{"formula": "ZnBeSe2", "sg": "I-42d", "xc": "DFT-HSE06", "calculated E_g (direct) [eV]": 3.58}
{"formula": "ordered Sc0.25Ga0.75N", "sg": "P3m1", "xc": "DFT-HSE06", "calculated E_g (direct) [eV]": 3.32, "theoretical density [g/cm³]": 5.56}
{"formula": "Cu2SiO3", "sg": "Cmc21", "xc": "DFT-HSE06", "calculated E_g (direct) [eV]": 2.97}
{"formula": "ordered Cd0.75Zn0.25S", "sg": "I-42m", "xc": "HSE06+D3", "calculated E_g (direct) [eV]": 2.42, "theoretical density [g/cm³]": 4.78, "energy above the lowest-energy combination of other phases [meV/atom]": 6}
{"formula": "Al3BPN3", "sg": "P3m1", "xc": "DFT-HSE06", "calculated E_g (direct) [eV]": 2.45}
{"formula": "ScGaN2", "sg": "R3m", "xc": "HSE06+D3", "calculated E_g (direct) [eV]": 3.56, "theoretical density [g/cm³]": 4.71}
{"formula": "half-Heusler YAuSn", "xc": "r²SCAN+rVV10", "calculated E_g (direct) [eV]": 1.21}
{"formula": "TlCuI2", "sg": "I4/mcm", "xc": "HSE06+D3", "calculated E_g (direct) [eV]": 1.39, "theoretical density [g/cm³]": 7.37, "energy above the lowest-energy combination of other phases [meV/atom]": 15}
{"formula": "aluminium oxychloride (AlOCl)", "sg": "Pmmn", "xc": "DFT-HSE06", "calculated E_g (direct) [eV]": 7.55}
{"formula": "Be2P2Se6", "sg": "P-1", "xc": "HSE06+D3", "calculated E_g (direct) [eV]": 1.91, "theoretical density [g/cm³]": 4.47, "energy above the lowest-energy combination of other phases [meV/atom]": 98}
{"formula": "CsLaBe4N4", "sg": "P4/mbm", "xc": "DFT-HSE06", "calculated E_g (direct) [eV]": 1.93}
{"formula": "Ca2(O2)Cl2", "sg": "C2/m", "xc": "DFT-HSE06", "calculated E_g (direct) [eV]": 5.83}
{"formula": "HgPtV2O8", "sg": "C2/m", "xc": "DFT-HSE06", "calculated E_g (direct) [eV]": 3.53}
{"formula": "Ba2MgB6O12", "sg": "R-3", "xc": "DFT-HSE06", "calculated E_g (direct) [eV]": 7.68}
{"formula": "Cs5GdO4", "sg": "Pbca", "xc": "DFT-r2SCAN", "calculated E_g (direct) [eV]": 2.13}
{"formula": "Sn(TeO3)2", "sg": "P-3", "xc": "DFT-HSE06", "calculated E_g (direct) [eV]": 4.16}
{"formula": "InVO4", "sg": "Cmcm", "xc": "DFT-r2SCAN", "calculated E_g (direct) [eV]": 3.60}
{"formula": "Zn4B6O13", "sg": "I-43m", "xc": "DFT-HSE06", "calculated E_g (direct) [eV]": 5.65, "measured": "band gap = 5.71 eV (UV cutoff edge in transmission)"}
{"formula": "ThHfTe2F4", "sg": "P4mm", "xc": "DFT-HSE06", "calculated E_g (direct) [eV]": 2.17}
{"formula": "NaCl-type strontium oxide", "xc": "r²SCAN+rVV10", "calculated E_g (direct) [eV]": 3.82, "measured": "smallest direct gap = 5.79 eV (NaCl structure, 2 K, at X)"}
{"formula": "Tl3AsS4", "sg": "Pnma", "xc": "DFT-HSE06", "calculated E_g (direct) [eV]": 2.22, "measured": "band gap = 1.8 eV"}
{"formula": "3R-cuprous aluminate", "xc": "DFT-r2SCAN", "calculated E_g (direct) [eV]": 2.86}
{"formula": "Tc2Al2GeSi", "sg": "C2", "xc": "DFT-r2SCAN", "calculated E_g (direct) [eV]": 1.04}
{"formula": "Au3PO4", "sg": "C2/c", "xc": "DFT-HSE06", "calculated E_g (direct) [eV]": 2.56}
{"formula": "PbSb2O6-type strontium metaantimonate", "sg": "P-31m", "xc": "DFT-HSE06", "calculated E_g (direct) [eV]": 5.11}
{"formula": "La3ThPO5", "sg": "P3m1", "xc": "DFT-r2SCAN", "calculated E_g (direct) [eV]": 2.01}
{"formula": "PbCuI3", "sg": "P63mc", "xc": "DFT-HSE06", "calculated E_g (direct) [eV]": 2.11}
{"formula": "BaBiO2I", "sg": "Cmcm", "xc": "DFT-HSE06", "calculated E_g (direct) [eV]": 4.28}
{"formula": "Cs2CdP2O7", "sg": "Pnma", "xc": "DFT-HSE06", "calculated E_g (direct) [eV]": 5.24, "theoretical density [g/cm³]": 3.96}
{"formula": "germanium selenide (GeSe)", "sg": "Pmn21", "xc": "r²SCAN+D4", "calculated E_g (direct) [eV]": 1.14, "measured": "GeSe (Pnma): smallest direct gap = 1.15 eV (single crystal, room-temperature absorption)"}
{"formula": "InAlS3", "sg": "Cc", "xc": "DFT-HSE06", "calculated E_g (direct) [eV]": 3.39}
{"formula": "YBS3", "sg": "Pna21", "xc": "DFT-HSE06", "calculated E_g (direct) [eV]": 3.35}